ordered AlTa0.5Nb0.5O4 (Cm) by DFT-PBEsol (remark: without LO-TO splitting) => maximum zone-center phonon frequency (no LO-TO splitting) 935 cm⁻¹
Cd3SeTe2 (P3m1), -1.2% uniaxial strain along [0001] by bond-order (force field) (remark: without LO-TO splitting) => maximum zone-center phonon frequency (no LO-TO splitting) 214 cm⁻¹
B2NP (Cm) by GFN1-xTB (tight binding) (remark: without LO-TO splitting) => maximum zone-center phonon frequency (no LO-TO splitting) 1019 cm⁻¹
rutile TiO2 (P4_2/mnm), +0.75% biaxial strain in the (001) plane by DFT-PBEsol (remark: without LO-TO splitting) => maximum zone-center phonon frequency (no LO-TO splitting) 782 cm⁻¹ [experiment: unstrained TiO2 (P42/mnm): highest zone-centre phonon 828 cm⁻¹ (300 K, polarised Raman)]
ordered Ge0.75Si0.25 (R3m) by DFT-PBEsol (remark: without LO-TO splitting) => maximum zone-center phonon frequency (no LO-TO splitting) 394 cm⁻¹
ordered SnZr0.5Ti0.5O3 (R3m) by DFT-PBE (remark: without LO-TO splitting) => maximum zone-center phonon frequency (no LO-TO splitting) 758 cm⁻¹
MgY4P4O (P-43m) by MACE-MPA-0 (machine-learned potential) (remark: without LO-TO splitting) => maximum zone-center phonon frequency (no LO-TO splitting) 484 cm⁻¹
Ba3ZrHf2O9 (barium zirconium hafnium oxide) (P4/mmm) by DFT-PBEsol (remark: without LO-TO splitting) => maximum zone-center phonon frequency (no LO-TO splitting) 728 cm⁻¹
α-quartz GeO2 by DFT-PBEsol (remark: without LO-TO splitting) => maximum zone-center phonon frequency (no LO-TO splitting) 902 cm⁻¹ [experiment: highest zone-centre phonon 960 cm⁻¹ (Raman)]
AgAlS2 (P3m1), +1% uniaxial strain along [1-100] by DFT (r2SCAN) (remark: without LO-TO splitting) => maximum zone-center phonon frequency (no LO-TO splitting) 442 cm⁻¹
ordered W0.5Mo0.5 (R-3m), at 6 GPa by DFT-PBEsol (remark: without LO-TO splitting) => maximum zone-center phonon frequency (no LO-TO splitting) 241 cm⁻¹
BaCl2 (barium chloride) (Pnma), -1.5% biaxial strain in the (100) plane by DFT-PBEsol (remark: without LO-TO splitting) => maximum zone-center phonon frequency (no LO-TO splitting) 212 cm⁻¹
YRh3C (yttrium rhodium carbide) (Pm-3m), +3% uniaxial strain along [111], other dimensions held by r²SCAN+D3(BJ) (remark: without LO-TO splitting) => maximum zone-center phonon frequency (no LO-TO splitting) 302 cm⁻¹
vacancy-ordered double perovskite Rb2SnBr6 (Fm-3m), at 4 GPa by DFT-PBEsol (remark: without LO-TO splitting) => maximum zone-center phonon frequency (no LO-TO splitting) 234 cm⁻¹
InTe (indium telluride) (P6_3/mmc) by DFT (LDA) (remark: without LO-TO splitting) => maximum zone-center phonon frequency (no LO-TO splitting) 210 cm⁻¹
B2 CoFe, -3% uniaxial strain along [110] by DFT-PBE (remark: without LO-TO splitting) => maximum zone-center phonon frequency (no LO-TO splitting) 255 cm⁻¹
ZnTe2O5 (Pbcn) by DFT-PBEsol (remark: without LO-TO splitting) => maximum zone-center phonon frequency (no LO-TO splitting) 778 cm⁻¹
WSiC2 (I-42d) by DFT-PBEsol (remark: without LO-TO splitting) => maximum zone-center phonon frequency (no LO-TO splitting) 710 cm⁻¹
ordered NiZnSb0.5As0.5 (P4mm) by PET-OMat-S (machine-learned potential) (remark: without LO-TO splitting) => maximum zone-center phonon frequency (no LO-TO splitting) 222 cm⁻¹
BAs (P6_3/mmc) by GFN1-xTB (tight binding) (remark: without LO-TO splitting) => maximum zone-center phonon frequency (no LO-TO splitting) 851 cm⁻¹ [experiment: BAs (zinc blende, F-43m): highest zone-centre phonon 697.7 cm⁻¹ (single crystal, Raman spectroscopy)]
2H-GaAs, +1.2% uniaxial strain along [11-20] by Tersoff (force field) (remark: without LO-TO splitting) => maximum zone-center phonon frequency (no LO-TO splitting) 347 cm⁻¹ [experiment: GaAs (P63mc): highest zone-centre phonon 267 cm⁻¹ (nanostructure, Raman scattering at room temperature)]
LiPd2As (lithium palladium arsenide) (Fm-3m) by DFT-PBE (remark: without LO-TO splitting) => maximum zone-center phonon frequency (no LO-TO splitting) 347 cm⁻¹
Ta2O5 (tantalum oxide) (Cmmm), +3% uniaxial strain along [100] by PET-OMAD-S (machine-learned potential) (remark: without LO-TO splitting) => maximum zone-center phonon frequency (no LO-TO splitting) 823 cm⁻¹
intermetallic TaMoW2 (Pmmm) by PET-MAD-S 1.6 (machine-learned potential) (remark: without LO-TO splitting) => maximum zone-center phonon frequency (no LO-TO splitting) 223 cm⁻¹
hexagonal Ag2O (P-3m1) by DFT-PBEsol (remark: without LO-TO splitting) => maximum zone-center phonon frequency (no LO-TO splitting) 329 cm⁻¹ [experiment: Ag2O (Pn-3m): highest zone-centre phonon 540 cm⁻¹ (powder, 300 K, far-infrared absorption)]
ordered W0.5Mo0.5S2 (P-6m2) by rev-vdW-DF2 (remark: without LO-TO splitting) => maximum zone-center phonon frequency (no LO-TO splitting) 459 cm⁻¹
ScCu2GaO4 (C2/m) by DFT-PBEsol (remark: without LO-TO splitting) => maximum zone-center phonon frequency (no LO-TO splitting) 692 cm⁻¹
ordered In0.5Sc0.5N (P-4m2), +0.5% biaxial strain in the (001) plane by DFT-PBEsol (remark: without LO-TO splitting) => maximum zone-center phonon frequency (no LO-TO splitting) 583 cm⁻¹
ordered In0.5Al0.5Sb (R3m), +2.25% shear strain between [1-100] and [0001] by PBEsol+D3 (remark: without LO-TO splitting) => maximum zone-center phonon frequency (no LO-TO splitting) 318 cm⁻¹
YbMg2SbBi (P3m1), -1.5% uniaxial strain along [0001] by DFT-PBE (remark: without LO-TO splitting) => maximum zone-center phonon frequency (no LO-TO splitting) 228 cm⁻¹
HgZnBiCl (mercury zinc bismuth chloride) (P3m1) by PET-OMat-S (machine-learned potential) (remark: without LO-TO splitting) => maximum zone-center phonon frequency (no LO-TO splitting) 167 cm⁻¹
GeBiSbS4 (R3m) by DFT (LDA) (remark: without LO-TO splitting) => maximum zone-center phonon frequency (no LO-TO splitting) 284 cm⁻¹